We ran HSE06 on CoPSe (P21/c) (at 6 GPa) and found that its maximum distance from P to its first-shell neighbors is 2.286 Å and its change in cell volume is -3.855 %.
We ran PBEsol on Co₃Ir₄ (I4/mmm) (remark: doubtful) and found that its net magnetic moment μ is 0.62 μB per atom.
We ran r2SCAN on Sc₃SnO₂ (P6₃/mmc) (+2.25% [0001]/[11̄00] shear strain) and found that its mean NN distance is 2.355 Å, its shortest Sn–neighbor distance in the first coordination shell is 2.973 Å and its maximum distance from Sn to its first-shell neighbors is 3.219 Å.
When CdZn5S4Te2 (R3) is calculated with DD-r2SCANH, the calculated band gap is 2.46 eV.
We ran rVV10 on C₈H₇BrO₂ (P1̄) (at 8 GPa) (remark: without LO-TO splitting) and found that its top zone-centre optical mode is 3198 cm⁻¹.
We ran r2SCAN+D3(BJ) on C₂H₉N₁₁O₈ (C2/c) (at 1 GPa) (remark: doubtful: two programs disagree under rVV10) and found that its length of lattice vector c is 12.34 Å. In experiments on C2H9N11O8 (C2/c), a = 11.682, b = 8.145, c = 13.002 Å (single crystal, 85 K, single-crystal X-ray diffraction, on the paper's own axes).
When InGa₆As₇ (R3) is calculated with HSE06, the mean atomic volume is 23.7 Å3/atom.
When SnGe3Si10 (R3m) is calculated with r2SCAN, the lattice parameter a is 3.926 Å, the length of lattice vector c is 67.69 Å, the mass density is 3.403 g/cc, the mean NN distance is 2.387 Å, the shortest Ge–neighbor distance in the first coordination shell is 2.380 Å and the maximum distance from Ge to its first-shell neighbors is 2.527 Å.
We ran GLLB-SC on HfS3 (P21/m) (-3% uniaxial strain along [100]) and found that its hole effective mass (harmonic mean over directions) is 0.781 mₑ.
When Zr₆GeSb₂ (P6̄2m) (P6̄2m chemical order, 42% hetero-pairs) is calculated with PET-MAD-S 1.6 (machine-learned potential), the Voigt–Reuss–Hill shear modulus is 46.29 GPa, the modulus of elasticity (Hill average) is 122.4 GPa, the C11 is 177.3 GPa, the C12 is 81.17 GPa, the C13 is 94.10 GPa and the C33 is 144.3 GPa.
We ran M11 on MgTe (Fm3̄m) (uniaxial ε_[001] = +1%, ε_⊥ = 0) and found that its calculated band gap is 5.83 eV. In experiments on unstrained MgTe (phase not stated), the band gap is 3.49 eV.
We ran r2SCAN on YNiIn (C2/m) and found that its mean bond length between the Ni site and its 9 nearest neighbours is 2.726 Å.
When TiMo7 (Cmmm) is calculated with EAM (force field) (remark: without LO-TO splitting), the top zone-centre optical mode is 291 cm⁻¹.
We ran WC on ZnGeO₃ (Amm2) and found that its formation enthalpy is -1.54 eV/atom.
When Cu₁₂In₃Sn (P4/mmm) is calculated with HSE06, the calculated band gap is 0.00 eV.
When SrCaPd₂Cd₄Si₂ (C2) is calculated with optB88-vdW, the DOS near E_F (about ±0.2 eV) is 0.497 states/eV per atom.
We ran PBEsol on LaCu₂Ga₂ (P4/nmm) (remark: without LO-TO splitting) and found that its top zone-centre optical mode is 221 cm⁻¹.
We ran TPSS on FeCu3F7 (Cmmm) (remark: doubtful: the cells may be in different spin or electronic states, so their differences needn't come from the stated change) and found that its DOS near E_F (about ±0.4 eV) is 0.557 states/eV per atom, its spin polarisation near the Fermi level is -91.17 % and its maximum spin magnetic moment on a single atom is 4.022 μB.
We ran MACE-MPA-0 (machine-learned potential) on SiO₂ (C2) and found that its mean atomic volume is 17.5 Å3/atom. As measured, SiO2 (P3221) has a volume of 12.55 Å³/atom (diffraction).
We ran MACE-MPA-0 (machine-learned potential) on PbCuSbTe₃ (P2₁/m) and found that its lowest q = 0 optical phonon frequency ν_opt (minus sign if imaginary) is 20.73 cm⁻¹.
When Cr₃SnO₈ (P2) is calculated with r2SCAN, the DOS near E_F (about ±0.4 eV) is 0.355 states/eV per atom, the spin polarisation near the Fermi level is 100 % and the maximum spin magnetic moment on a single atom is 2.372 μB.
When RuN₃O₃Br (P6₃mc) is calculated with HISS (remark: doubtful), the hole effective mass (harmonic mean over directions) is 2.171 mₑ.
When Cd₂Zn₃SSe₄ (R3m) is calculated with r2SCAN, the mean atomic volume is 24.4 Å3/atom.
When TaCoNi2 (I4/mmm) is calculated with r2SCAN, the calculated band gap is 0.00 eV.